Compound; Symmetry; lab value; Theory; Result
Ba2CaC6O6N6; R-3; -; r²SCAN; "D_calc 3.63 g cm⁻³; E_hull (compound itself excluded from the hull) -16 meV atom⁻¹; atomisation energy per atom 6.03 eV per atom"
Cs2SnGeBr6; Cm; Cs2SnGeBr6 (alloy, Pm-3m): band gap 1.9 eV (diffuse reflectance); HSE; computed lowest direct bandgap 0.90 eV
Gd6PdGaAl; Immm; -; r²SCAN; formation energy -0.39 eV per atom
RbVMo2O8; P-3m1; -; r²SCAN+U; atomic volume 17.5 Å³/atom
elpasolite Cs2LiYCl6; Fm-3m; density 3.31 g/cm³; r²SCAN; "D_calc 3.30 g cm⁻³; E_hull (compound itself excluded from the hull) -19 meV atom⁻¹; atomisation energy per atom 3.95 eV per atom"
ZrFeRh2; Fm-3m; -; r²SCAN; atomic volume 15.4 Å³/atom
TiMoBr2Cl4; P2/c; -; r²SCAN+U+rVV10; atomic volume 26.0 Å³/atom
Ba3CeS7; Imm2; -; HSE; computed band gap 2.07 eV